DFT results

TiMnS2Br2 in Pmm2 by LDA => enthalpy of formation -1.3 eV atom⁻¹
NaCl-type ScS by WC => N(E) within ~0.2 eV of EF 0.508 states/eV per atom, average vF 7.516 10⁵ m/s, arithmetic mean of the Voigt and Reuss shear moduli 59.82 GPa, isotropic Young's modulus in the Voigt–Reuss–Hill (VRH) scheme 152.0 GPa, elastic stiffness constant C11 270.6 GPa, elastic stiffness constant C12 30.19 GPa
ordered Hf0.75Zr0.25O2 in P-4m2, +1.6% equibiaxial strain in (110) by PET-OMat-S (machine-learned potential) => total energy per atom referenced to zero strain 6.580 meV atom⁻¹, average in-plane normal stress (+ tensile, − compressive) 5.531 GPa
Rb2AgInCl6 double perovskite in Fm-3m by PBEsol => lowest zone-centre optic mode frequency (negative when imaginary) -45.45 1/cm, linear birefringence (e-ray index minus o-ray index) 0.000
SnMnLi2S4 in I-42m by PBE => magnetic moment 0.6 μB/atom
GeSi8C in Imm2 by PBE => enthalpy of formation 0.2 eV atom⁻¹
Pb2Sr2O3S in Fmm2 by LDA (VWN) => hole conductivity effective mass (directional harmonic mean) 0.295 mₑ
GaAlAsSb in R3m by PET-OMat-S (machine-learned potential) => average volume per atom 27 Å³/atom
NiCo4Ge in P-6m2, at 7.5 GPa by r2SCAN => cell length a 3.944 Å, cell length c 4.851 Å, ρ 9.329 g/cm3, average nearest-neighbour interatomic distance 2.301 Å, minimum first-shell coordination distance d_min of Co 2.277 Å, longest center-to-vertex distance in the Co coordination polyhedron 2.598 Å
CdSnO3 in R32 by MACE-MPA-0 (machine-learned potential) => lowest zone-centre optic mode frequency (negative when imaginary) 74.99 1/cm
VBiO4 in P4/nbm, -1% equibiaxial strain in (001) by PBEsol => total energy per atom referenced to zero strain 1.288 meV atom⁻¹, average in-plane normal stress (+ tensile, − compressive) -1.663 GPa
CrMn4B3O10 in Cm by PBE+U => cell length a 7.707 Å, b 15.49 Å, cell length c 3.224 Å, β (conventional cell) 99.40 deg
As2S3, two-dimensional (2D) nanosheet by PET-OMAD-S (machine-learned potential) => average two-dimensional elastic modulus E2D 35.23 N/m
cotunnite (PbCl2) in Pnma, +1.6% uniaxial strain along [100] by PBE => theoretical Eg 3.9 eV [expt.: unstrained PbCl2 (orthorhombic, Pnma): band gap = 4.86 eV (5 K, from n=1 and n=2 excitons, assumed hydrogenic, exciton series)]
GeSi3C3Sn in P3m1 by SCAN => N(E) within ~0.2 eV of EF 0.221 states/eV per atom
ordered InP0.25As0.25Sb0.5 in P1 by PET-OMat-S (machine-learned potential) => bulk modulus B0 43 GPa
BiAs3Se2Te4, two-dimensional (2D) nanosheet by PBE (remark: doubtful) => electron affinity 4.4 eV
AlN in P6_3/mmc, relaxed from the NiAs structure type by LDA (remark: doubtful: it includes the strain energy of another functional's geometry) => ΔE (vs. P63/mmc phase) 173.7 meV atom⁻¹
InS, two-dimensional (2D) nanosheet by PBEsol => average nearest-neighbour interatomic distance 2.518 Å, out-of-plane distance between the outermost atoms 3.116 Å, cell length a 3.869 Å, b 10.91 Å, S-site bond length averaged over the 3 nearest neighbours 2.535 Å
Y2GaN3 in P3m1 by PBEsol => lowest zone-centre optic mode frequency (negative when imaginary) 48.07 1/cm, average high-frequency dielectric constant 7.438
GeSb2S4, two-dimensional (2D) nanosheet by LDA (remark: doubtful) => electron affinity 5.8 eV
VReSe4 in P-6m2 by PBE+D3(BJ) => average volume per atom 19 Å³/atom
YLa3N in Pm-3m by PBE (remark: without LO-TO splitting) => highest-frequency Γ mode without LO–TO splitting 209 1/cm
BiAlNi3 in P-6m2 by PBE => enthalpy of formation 0.0 eV atom⁻¹
Nb2TiCN2 in P-3m1 by r2SCAN => N(E) within ~0.2 eV of EF 0.427 states/eV per atom
PdNi3GeSi3 in Pm by PET-OMat-S (machine-learned potential) => arithmetic mean of the Voigt and Reuss shear moduli 55.16 GPa, isotropic Young's modulus in the Voigt–Reuss–Hill (VRH) scheme 147.3 GPa, VRH Poisson's ratio 0.336, vL (polycrystal) 5.695 km/s, polycrystalline transverse sound velocity 2.832 km/s, Debye temperature ΘD from the average sound velocity 399.8 K
antiperovskite Mn3PdN in Pm-3m by PBEsol (remark: not the ground state) => average volume per atom 12 Å³/atom [expt.: volume = 12.60 Å³/atom (diffraction)]
ordered BaPd2P0.5Sb1.5 in P4mm by PET-OMat-S (machine-learned potential) => bulk modulus B0 49 GPa
alpha-SnO by r2SCAN (remark: doubtful: the gap is so narrow that the bands may be crossed or inverted) => theoretical minimum direct energy gap 2.238 eV [expt.: smallest direct gap = 2.5 eV]
HfZrTe2Se2, sheet, +1.6% biaxial strain in its plane by PBE => average nearest-neighbour interatomic distance 2.763 Å, out-of-plane distance between the outermost atoms 3.336 Å, minimum first-shell coordination distance d_min of Te 2.917 Å, longest center-to-vertex distance in the Te coordination polyhedron 2.940 Å
NbZr3N4 in Pm-3m by SevenNet-0 (machine-learned potential) => enthalpy of formation -1.5 eV atom⁻¹
In2RhMn in Fm-3m, at 3 GPa by PBE => N(E) within ~0.2 eV of EF 0.749 states/eV per atom, average vF 3.828 10⁵ m/s, spin polarization near EF -43.97 %, largest single-site spin moment (m_max) 3.581 μB